Hf4InGa (C2/m) by PET-OMat-S (machine-learned potential) -> formation energy -0.22 eV per atom
Heusler FeCo2Si by hybrid DFT (HSE06) (remark: doubtful: it includes the strain energy of another functional's geometry) -> formation energy -0.54 eV per atom; vs observed: formation enthalpy = -154 kJ/mol (powder, 298 K, high-temperature direct synthesis calorimetry)
Ti4AlGaO2 (P-6m2, no. 187), 1/1 superlattice by r2SCAN+D3(BJ) -> formation energy -1.64 eV per atom
D0a TaNi3 by DFT-PBEsol -> formation energy -0.38 eV per atom
Mg2Ag3Hg (P-3m1, no. 164) by hybrid DFT (HSE06) (remark: doubtful: it includes the strain energy of another functional's geometry) -> formation energy -0.18 eV per atom
HfTiNb4 (C2/m), 2 + 2 superlattice by DFT-PBEsol -> formation energy 0.05 eV per atom
TlAgS (P4/nmm, no. 129) by MS2 -> formation energy -0.14 eV per atom; vs observed: TlAgS (phase not stated): formation enthalpy = -72.9 kJ/mol, or -0.252 eV/atom (298 K, EMF)
YSc2Pd3 (P4/mmm, no. 123) by rMS-RPBEl -> formation energy -0.91 eV per atom
HfGe (Pnma, no. 62) by DFT (r2SCAN) -> formation energy -0.69 eV per atom
ScAlTe2 (P-6m2, no. 187), 2/2 superlattice by hybrid DFT (HSE06) -> formation energy -0.78 eV per atom
Ru3As2 (P-3m1, no. 164) by MS-PBEl (remark: doubtful: it includes the strain energy of another functional's geometry) -> formation energy -0.12 eV per atom
PdPbS (Pca21, no. 29) by hybrid DFT (HSE06) (remark: doubtful: it includes the strain energy of another functional's geometry) -> formation energy -0.40 eV per atom
Po3Bi2, 2D sheet by TM (remark: doubtful: it includes the strain energy of another functional's geometry) -> formation energy -0.09 eV per atom
AgCuAuBr4 (I-4, no. 82) by DFT-PBEsol -> formation energy -0.28 eV per atom
L12 Ni3Mn (Pm-3m) by DFT (LDA) -> formation energy -0.03 eV per atom
Ni3HgAlGa (Pmmm, no. 47), 1/1 superlattice by DFT-PBEsol -> formation energy -0.35 eV per atom
CVMo (P-3m1, no. 164), 4/4 superlattice by rev-vdW-DF2 (remark: doubtful: it includes the strain energy of another functional's geometry) -> formation energy -0.32 eV per atom
VMoGe4 (Cmmm, no. 65), 1/1 superlattice by DFT-PBEsol -> formation energy -0.23 eV per atom
cubic perovskite BaNbO3 by DFT (LDA) (remark: doubtful: it includes the strain energy of another functional's geometry) -> formation energy -3.25 eV per atom
NbTaCo3Ir (R3m, no. 160) by MACE-MPA-0 (machine-learned potential) -> formation energy -0.28 eV per atom
Ca2Ga4SnGe (Cmmm) by hybrid DFT (HSE06) (remark: doubtful: it includes the strain energy of another functional's geometry) -> formation energy -0.26 eV per atom
BAl2PSb2 (Imm2, no. 44) by hybrid DFT (HSE06) (remark: doubtful: it includes the strain energy of another functional's geometry) -> formation energy 0.00 eV per atom
YLuTa2N4 (P-6m2, no. 187), 2/2 superlattice by AM05 (remark: doubtful: it includes the strain energy of another functional's geometry) -> formation energy -1.78 eV per atom
Cu3Ag3Sn2 (P21/m, no. 11), 2/2 superlattice by hybrid DFT (HSE06) (remark: doubtful: it includes the strain energy of another functional's geometry) -> formation energy 0.00 eV per atom
W3Sn (Pm-3n, no. 223) by DFT-PBEsol -> formation energy 0.32 eV per atom
Li3AgH4Se4 (P2, no. 3) by DFT-PBEsol -> formation energy -0.48 eV per atom
Cu2C2N2SeS (Pc, no. 7), 2/2 superlattice by PBEsol+D3(BJ) (remark: doubtful: it includes the strain energy of another functional's geometry) -> formation energy 0.39 eV per atom
NbRu3 (P63/mmc, no. 194) by LAK (remark: doubtful: it includes the strain energy of another functional's geometry) -> formation energy -0.13 eV per atom
CaRhGeN (P4/nmm, no. 129) by hybrid DFT (HSE06) -> formation energy -0.79 eV per atom
BeCd2SSe2 (Imm2, no. 44) by optPBE-vdW (remark: doubtful: it includes the strain energy of another functional's geometry) -> formation energy -0.68 eV per atom
TaCo2 (Cmmm, no. 65) by DFT (r2SCAN) -> formation energy -0.08 eV per atom
Ti2Fe4AlGa (P4/mmm, no. 123), 1/1 superlattice by r2SCAN-L (remark: doubtful: it includes the strain energy of another functional's geometry) -> formation energy -0.29 eV per atom